DFT results

| crystal | space group | theory | remark | result | experiment |
|---|---|---|---|---|---|
| Li3CrO4(OH) | R3m, rhombohedral | r2SCAN+rVV10 | - | density 2.01 g/cm³; energy above competing phases 12 meV/atom; cohesive energy 4.52 eV/atom | - |
| ZnCoMn2O4 | P-42m, tetragonal | r2SCAN+U | - | energy of formation -1.7 eV/atom | - |
| VMo3O6 | R-3 | r2SCAN+U | - | volume 12 Å³/atom | - |
| Ba2Cu3O4Br2 | C2/m, monoclinic | r2SCAN+rVV10 | the magnetic order is undecided | largest atomic moment 0.57 μB; magnetisation 0.05 T | - |
| SnSe | P63mc | r2SCAN+rVV10 | - | volume 29 Å³/atom | SnSe (Fm-3m): volume = 27.27 Å³/atom (diffraction) |
| Tb3Ni3Ga2 | Cmcm, orthorhombic | DFT (PBE) | - | shear modulus 20.4 GPa; Young's modulus 57 GPa | - |
| Rb2O2 | Pnma | DFT (r2SCAN) | - | volume 21 Å³/atom | - |
| Mn2VO4 | I41/amd, tetragonal | r2SCAN+U | - | largest atomic moment 4.17 μB; magnetisation 0.00 T; lead of parallel spins over the best other order -18.9 meV per magnetic atom | - |
| YCuMgS3 | Cmcm, orthorhombic | hybrid DFT (HSE06) | - | computed least direct gap 2.31 eV; density 4.18 g/cm³; energy above competing phases 63 meV/atom | - |
| Sc2BC2 | I4/mmm, tetragonal | DFT (r2SCAN) | - | density 3.50 g/cm³; energy above competing phases -21 meV/atom; cohesive energy 6.60 eV/atom; states at Fermi level 0.35 per eV per atom | - |
| MgCl2 (magnesium chloride) | P-62m, hexagonal | vdW-DF-cx | - | net moment 0.0 μB/atom | - |
| CaLu2Ag2S5 | C2/m, monoclinic | hybrid DFT (HSE06) | - | computed least direct gap 3.19 eV | - |